* Rb2LaBiTe4 [P2/m]: PET-MAD-S 1.6 (machine-learned potential) volume 40.0 Å³ per atom
* krypton [P63/mmc], pressure: 2 GPa: rVV10 volume 34.9 Å³ per atom
* InB3Sb2As2 [Amm2], -1.5% isotropic strain within the (001) plane: MACE-MPA-0 (machine-learned potential) volume 19.3 Å³ per atom
* Cu7Al [Fm-3m]: HSE06 hybrid DFT volume 12.3 Å³ per atom
* MgGeSbAsO8 [Cm]: HSE06 hybrid DFT volume 12.0 Å³ per atom
* hexagonal molybdenum monophosphide: DFT-LDA volume 14.0 Å³ per atom [measured: volume 14.35 Å³/atom (diffraction)]
* Cu3Sn [P63/mmc]: MACE-MPA-0 (machine-learned potential) volume 14.5 Å³ per atom [measured: Cu3Sn (Cmcm): volume 14.28 Å³/atom (293 K, diffraction)]
* Ta2RuNiSn2 [I-42d]: r2SCAN+rVV10 volume 18.5 Å³ per atom
* GaS [R-3m]: r2SCAN+D3(BJ) volume 21.6 Å³ per atom [measured: GaS (P63/mmc): volume 21.57 Å³/atom (diffraction)]
* Cs2Cu2Cl2IBr [Amm2], uniaxial strain ∥ [001]: +4.5%: optPBE-vdW volume 33.2 Å³ per atom
* gamma-TiCu, -3% isotropic strain within the (110) plane: SevenNet-l3i5 (machine-learned potential) volume 13.9 Å³ per atom [measured: unstrained TiCu (P4/nmm): volume 14.22 Å³/atom (diffraction)]
* CoNiB2 [Pmn21]: HSE06 hybrid DFT volume 7.7 Å³ per atom
* CSi9 [I-4]: r2SCAN meta-GGA volume 17.6 Å³ per atom
* InSnF5 [Immm], +1.5% isotropic strain within the (001) plane: r2SCAN+SOC volume 21.1 Å³ per atom
* GaAlNP [P3m1]: DFT (PBEsol) volume 15.1 Å³ per atom
* Li2MgHgF6 [R3], uniaxial strain ∥ [0001]: +2%: MACE-MPA-0 (machine-learned potential) volume 12.1 Å³ per atom